Task: estimate the DFT (r2SCAN) result for Y2Co2Al [Immm] (no spin).
Answer: volume per atom 18.3 A^3/atom

Q: What does DFT (r2SCAN) give for Mn3Zn3SiAs2 [Amm2]?
A: The volume per atom is 16.1 A^3/atom.

Task: estimate the DFT-PBE result for NiPd2Pt [I4/mmm].
Answer: volume per atom 14.4 A^3/atom

Q: What does DFT (r2SCAN) give for YNi2Al5 [Immm]?
A: The volume per atom is 16.1 A^3/atom.

Task: estimate the r²SCAN+rVV10 result for Hg3O [P3121].
Answer: volume per atom 20.0 A^3/atom

Task: estimate the DFT-PBE result for RhIr2Si2 [P-3m1] (spin-unpolarized).
Answer: volume per atom 14.3 A^3/atom

Task: estimate the r²SCAN+U result for Mg2Mn3O8 [R-3m].
Answer: volume per atom 10.2 A^3/atom

Measurements on Cs2GeF6 (Fm-3m) find a volume of 20.18 Å³/atom (diffraction).
Q: What does r²SCAN+rVV10 give for Cs2GeF6 [Fm-3m]?
A: The volume per atom is 19.3 A^3/atom.

Task: estimate the DFT (r2SCAN) result for BaFe3O6 [C2/m].
Answer: volume per atom 14.4 A^3/atom

Task: estimate the DFT (r2SCAN) result for NaMn2AsS [I4mm].
Answer: volume per atom 21.5 A^3/atom

Task: estimate the DFT (r2SCAN) result for HgPdF4 [P21/c].
Answer: volume per atom 13.9 A^3/atom

Q: What does DFT (r2SCAN) give for SmAg4In [P63mc]?
A: The volume per atom is 20.4 A^3/atom.

Q: What does DFT-PBE give for LiCrF4 [P21/c]?
A: The volume per atom is 11.1 A^3/atom.

Task: estimate the DFT (r2SCAN) result for TaMnSi [P-62m].
Answer: volume per atom 14.0 A^3/atom

Task: estimate the r²SCAN+rVV10 result for Si2NF5 [P21].
Answer: volume per atom 13.4 A^3/atom

Task: estimate the r²SCAN+rVV10 result for LiRhSi2O6 [C2/c].
Answer: volume per atom 10.3 A^3/atom